When VPd3 [Pm-3m] is calculated with PET-OMat-S (machine-learned potential), the mean atomic volume is 15 Å³/atom. Experiment gives VPd3 (I4/mmm) a volume of 14.34 Å³/atom (diffraction).
When hexagonal ZrTiAs2 [P63mc, #186] is calculated with hybrid DFT (HSE06), the enthalpy of formation is -1.2 eV atom⁻¹.
We ran PET-OMAD-S (machine-learned potential) on monoclinic Sn5S3Se2 [C2/m, #12] and found that its bulk modulus is 55 GPa.
When tetragonal Zn4SSeTe2 [I-42m, #121] is calculated with DFT (r2SCAN), the directionally averaged hole effective mass (harmonic mean) is 0.269 m_0 and the highest zone-center phonon frequency of the computed cell is 275.4 cm⁻¹.
When MoNi2Ru [P4/mmm] is calculated with r2SCAN+SOC, the mean atomic volume is 13 Å³/atom.
We ran DD-RSH-CAM on monoclinic Cs2ScGaTe4 [C2, #5] and found that its calculated energy band gap is 3.4 eV.
We ran hybrid DFT (HSE06) on LiNiBr4 [I-4] (remark: not the ground state) and found that its maximum atom-resolved spin moment is 1.824 μB.
When AuGeTe4 [C2/m] (+2.4% biaxial strain in the (010) plane) is calculated with rev-vdW-DF2, the average DOS within approximately ±0.2 eV of the Fermi level is 0.568 states/eV per atom and the mean in-plane stress (negative in compression) is 1.403 GPa.